DFT results

PbH$_{3}$BrClF [No. 62] (pressurized to 2 GPa) was studied in r2SCAN+D3(BJ), where its ρ$_{calc}$ equals 4.739 g/cm^3, its avg. NN distance r$_{NN}$ equals 1.919 angstrom, its shortest H–neighbor distance in the first coordination shell equals 1.730 angstrom, its distance from H to its farthest first-shell neighbor equals 1.735 angstrom and its ΔV/V$_{0}$ equals -17.91 %.
Na2LaYS4 [I-4m2] was studied in revTPSS, where its calculated band gap equals 2.36 eV.
NpRh$_{2}$Ge$_{2}$ [No. 139] was studied in PBEsol, where its cell parameter a equals 4.048 angstrom, its c-axis lattice parameter equals 10.43 angstrom, its ρ$_{calc}$ equals 11.43 g/cm^3, its avg. NN distance r$_{NN}$ equals 2.573 angstrom, its shortest Np–neighbor distance in the first coordination shell equals 3.125 angstrom and its distance from Np to its farthest first-shell neighbor equals 3.300 angstrom.
hexagonal strontium nickelate ((11$\bar{2}$0)-plane biaxial strain: +1.6%) was studied in vdW-DF3-opt1, where its calculated E$_{g}$^dir equals 1.334 eV.
Within PBEsol, RhAuCd$_{2}$In$_{2}$ [No. 123] is found to have a volume of 21.7 Å3/atom.
Within GFN1-xTB (tight binding), Ir$_{8}$Ni [No. 139] (under uniaxial strain of -1.5% in the [100] direction) is found to have a volume of 15.0 Å3/atom.
orthorhombic dinickel silicide was studied in SCAN+rVV10, where its DOS within ~0.4 eV of E$_{F}$ equals 0.391 states/eV per atom.
ordered La$_{3}$InSn$_{0.5}$Ge$_{0.5}$ [No. 22] was studied in HSE06, where its formation energy per atom equals -0.65 eV atom⁻¹.
Within PBEsol, Na4CdZnSn2 [C2/m] is found to have a Debye temperature derived from elastic moduli of 211.3 K.
Within SOGGA, Fe$_{2}$Pd$_{3}$Pt$_{2}$Ni [No. 38] (under uniaxial strain of -3% in the [010] direction) (remark: doubtful) is found to have a strain energy E$_{s}$ of 12.10 meV atom⁻¹.
Within r2SCAN+rVV10, BiCrBr6 [C2] is found to have a net magnetization of 0.38 μB per atom.
Experiment gives C34H42N6NiS4 (P-1) at ambient pressure a volume of 10.96 Å³/atom (296 K, diffraction). C$_{34}$H$_{42}$N$_{6}$NiS$_{4}$ [No. 2] (pressurized to 0.5 GPa) was studied in r2SCAN+rVV10, where its volume equals 9.5 Å3/atom.
Within PBEsol, TiNi$_{4}$Al$_{5}$ [No. 123] is found to have a formation energy per atom of -0.63 eV atom⁻¹.
SrAlBr$_{6}$ [No. 225] was studied in MACE-MPA-0 (machine-learned potential), where its K$_{0}$ equals 18 GPa.
SrSiF [No. 166] was studied in HSE06, where its Debye temperature derived from elastic moduli equals 405.7 K.
FeCo$_{3}$Pd$_{3}$ [No. 44] was studied in MACE-MPA-0 (machine-learned potential), where its K$_{0}$ equals 164 GPa.
Within r2SCAN+SOC, Y$_{4}$InS$_{3}$ [No. 139] is found to have a DOS within ~0.2 eV of E$_{F}$ of 0.250 states/eV per atom.
ordered PbS$_{0.25}$Se$_{0.25}$Te$_{0.5}$ [No. 74] was studied in PBEsol, where its volume equals 30.1 Å3/atom.
Mn$_{3}$Pb [No. 221] was studied in PBEsol (remark: not the ground state), where its net magnetization equals 1.82 μB per atom.
In experiments on unstrained TeO3 (VF3-type rhombohedral (phase I, beta-TeO3), R-3c), the band gap is 3.25 eV (powder). Within TPSSh, TeO3 [R-3c] (-1.6% uniaxial strain along [0001]) is found to have a calculated band gap of 2.59 eV.
Cu$_{2}$MnTiS$_{4}$ [No. 42] (fixed Cu$_{2}$MnZrS$_{4}$ cell) was studied in HISS, where its net magnetization equals 0.00 μB per atom.
Within r2SCAN, In$_{2}$Al$_{6}$As$_{6}$BiSb [No. 8] is found to have a volume of 26.1 Å3/atom.
MgZrIn [No. 129] was studied in LDA, where its volume equals 21.3 Å3/atom.
Au2CuGe4 [R-3m] was studied in r2SCAN+rVV10, where its formation energy per atom equals 0.16 eV atom⁻¹.